Simulation summary

AM05 predicts that substitutional Pb on the Ga site in intermetallic Sr$_{6}$RhGa$_{2}$ [#157] (substituted fraction x = 1/6) has an electronic density of states near the Fermi level (within about 0.4 eV) of 0.762 states/eV per atom.

HSE06 hybrid DFT predicts that a neutral vacant Al site in intermetallic Ag$_{4}$Al$_{3}$ [#146] (28 atoms/cell) has an electronic density of states near the Fermi level (within about 0.4 eV) of 0.237 states/eV per atom.

GGA-PBEsol gives substitutional P on the O site (site 7 of 8) in Ca$_{2}$Ru$_{3}$O$_{8}$ (calcium ruthenium oxide) [#1] (substituted fraction x = 1/16) (remark: doubtful: the moment doesn't fit the electron count, so bands are partly filled on this k-mesh) an electronic density of states near the Fermi level (within about 0.4 eV) of 0.491 states/eV per atom, a DOS spin polarization near E$_{F}$ of 4.96 %, a M$_{tot}$ per cell of 1.15 Bohr magnetons and a largest local spin magnetic moment μ$_{spin}$ of 0.862 Bohr magnetons.

HSE06 hybrid DFT gives Hf$_{2}$CSe MAX phase an electronic density of states near the Fermi level (within about 0.4 eV) of 0.176 states/eV per atom.

SOGGA gives a neutral vacant Ni site (12-fold site) in HfTiNi$_{2}$Si$_{2}$ (hafnium titanium nickel silicide) [#31] (24 atoms/cell) an electronic density of states near the Fermi level (within about 0.4 eV) of 0.565 states/eV per atom.

r2SCAN+rVV10 gives a neutral vacant Cr site (8-fold site) in intermetallic Cr$_{3}$Al$_{4}$ [#139] (35 atoms/cell) an electronic density of states near the Fermi level (within about 0.4 eV) of 0.470 states/eV per atom, a DOS spin polarization near E$_{F}$ of -18.35 %, a M$_{tot}$ per cell of 9.071 Bohr magnetons and a largest local spin magnetic moment μ$_{spin}$ of 2.448 Bohr magnetons.

r2SCAN meta-GGA predicts that a neutral Mg self-interstitial in intermetallic MgLa$_{2}$Au$_{3}$Ga$_{4}$ [#115] (30 atoms/cell) has an electronic density of states near the Fermi level (within about 0.4 eV) of 0.398 states/eV per atom.

GGA-PBEsol gives substitutional Ti on the Al site (site 2 of 3) in Al$_{3}$B$_{5}$P$_{5}$As$_{3}$ [#156] (substituted fraction x = 1/9) an electronic density of states near the Fermi level (within about 0.4 eV) of 0.210 states/eV per atom, a DOS spin polarization near E$_{F}$ of 5.56 %, a M$_{tot}$ per cell of 0.446 Bohr magnetons and a largest local spin magnetic moment μ$_{spin}$ of 0.181 Bohr magnetons.

PBEsol+SOC gives permingeatite (Cu$_{3}$SbSe$_{4}$) an electronic density of states near the Fermi level (within about 0.4 eV) of 0.369 states/eV per atom.

GGA-PBEsol predicts that a neutral Li antisite on the Ti site in O3-LiTiS$_{2}$ (52 atoms/cell) has an electronic density of states near the Fermi level (within about 0.4 eV) of 0.420 states/eV per atom.

v2-sregTM gives V substituting for W in SrWGaO5 [C2/c] (1 in 4) an electronic density of states near the Fermi level (within about 0.4 eV) of 0.264 states/eV per atom, a DOS spin polarization near E$_{F}$ of 12.54 %, a M$_{tot}$ per cell of 2.059 Bohr magnetons and a largest local spin magnetic moment μ$_{spin}$ of 1.572 Bohr magnetons.

optB86b-vdW predicts that a neutral Sc self-interstitial in ScHfSb (scandium hafnium antimonide) [#129] (24 atoms/cell) has an electronic density of states near the Fermi level (within about 0.4 eV) of 0.859 states/eV per atom.

r2SCAN+rVV10 gives ScPt2Zn [I4/mmm] an electronic density of states near the Fermi level (within about 0.4 eV) of 0.293 states/eV per atom.

r2SCAN+SOC predicts that intermetallic Pt$_{2}$CuAl [#123] has an electronic density of states near the Fermi level (within about 0.4 eV) of 0.211 states/eV per atom.

GGA-PBEsol predicts that intermetallic MgWPt$_{2}$ [#123] has an electronic density of states near the Fermi level (within about 0.4 eV) of 0.491 states/eV per atom.

OFR2 gives a neutral W antisite on the Ge site in W$_{3}$MoGe$_{2}$Si$_{6}$ [#12] (36 atoms/cell) an electronic density of states near the Fermi level (within about 0.4 eV) of 0.251 states/eV per atom.

HSE06 hybrid DFT predicts that Nb substituting for Ta in ZrTaIr2Si2 [P21/m] (1 in 4) has an electronic density of states near the Fermi level (within about 0.4 eV) of 0.364 states/eV per atom.

HSE06 hybrid DFT predicts that Ta substituting for Nb in NbPt5Pd2 [I4/mmm] (1 in 5) has an electronic density of states near the Fermi level (within about 0.4 eV) of 0.625 states/eV per atom.

GGA-PBEsol predicts that Zr$_{4}$CuC$_{2}$N [#166] has an electronic density of states near the Fermi level (within about 0.4 eV) of 0.507 states/eV per atom.

r2SCAN meta-GGA gives intermetallic Hf$_{2}$NbMo$_{3}$ [#166] an electronic density of states near the Fermi level (within about 0.4 eV) of 0.674 states/eV per atom.

optB88-vdW gives Hf$_{4}$CN [#109] an electronic density of states near the Fermi level (within about 0.4 eV) of 0.493 states/eV per atom.

rev-vdW-DF2 gives a substitutional Bi dopant in Pt (substituted fraction x = 1/27) an electronic density of states near the Fermi level (within about 0.4 eV) of 1.402 states/eV per atom.

r2SCAN meta-GGA predicts that a neutral Y self-interstitial in intermetallic Y$_{2}$Pt$_{3}$CuGa$_{4}$ [#115] (30 atoms/cell) has an electronic density of states near the Fermi level (within about 0.4 eV) of 0.444 states/eV per atom.

r2SCAN meta-GGA gives substitutional Li on the Ga site in intermetallic Sc$_{2}$Cu$_{3}$Ga [#166] (substituted fraction x = 1/4) an electronic density of states near the Fermi level (within about 0.4 eV) of 0.690 states/eV per atom.

mBEEF predicts that MgYSc$_{4}$Se$_{8}$ (magnesium yttrium scandium selenide) [#160] has an electronic density of states near the Fermi level (within about 0.4 eV) of 0.573 states/eV per atom.

GGA-PBEsol gives substitutional In on the Zn site in YRu$_{2}$Zn$_{2}$C (yttrium ruthenium zinc carbide) [#123] (x_In = 12.5%) an electronic density of states near the Fermi level (within about 0.4 eV) of 0.439 states/eV per atom.

HSE06+D3(BJ) gives substitutional Sb on the Se site (site 3 of 4) in Ti$_{2}$WMoSe$_{8}$ (titanium tungsten molybdenum selenide) [#44] (substituted fraction x = 1/16) an electronic density of states near the Fermi level (within about 0.4 eV) of 0.206 states/eV per atom.

GGA-PBEsol gives W substituting for Al (site 3 of 3) in MoAl5 [P6322] (1 in 30) an electronic density of states near the Fermi level (within about 0.4 eV) of 0.305 states/eV per atom.

HSE06 hybrid DFT gives a neutral vacant Ge site in Pd$_{2}$Ni$_{3}$GeSi$_{3}$ [#38] (36 atoms/cell) an electronic density of states near the Fermi level (within about 0.4 eV) of 0.279 states/eV per atom.

BEEF-vdW predicts that a neutral Si vacancy (next to 3 Hf and 6 Pd) in HfPdSi [P31m] (27-atom cell) (remark: doubtful: the average over energy may be far from the value at the Fermi level itself, and can even change the other way) has an electronic density of states near the Fermi level (within about 0.4 eV) of 0.415 states/eV per atom.

Experiment gives CoPt3 (Pm-3m) an ordered moment of 1.64 μB (for Co, polarized neutron diffraction). WC predicts that intermetallic CoPt$_{3}$ [#221] has an electronic density of states near the Fermi level (within about 0.4 eV) of 1.326 states/eV per atom, a DOS spin polarization near E$_{F}$ of -41.94 % and a largest local spin magnetic moment μ$_{spin}$ of 1.928 Bohr magnetons.

r2SCAN+SOC gives TaNb$_{2}$AlB$_{8}$ (tantalum niobium aluminum boride) [#191] an electronic density of states near the Fermi level (within about 0.4 eV) of 0.240 states/eV per atom.